In experiments on Cs2SiF6 (Fm-3m), the refractive index is 1.38 (at 589.3 nm).
Q: What does HSE06 give for Cs2SiF6 (Fm-3m)?
A: The ε∞ is 1.94, the n is 1.39, the optical birefringence is 0.000, the electronic zero-frequency reflectivity R(0) is 0.027 and the electronic polarisability is 9.99 Å³ per formula unit.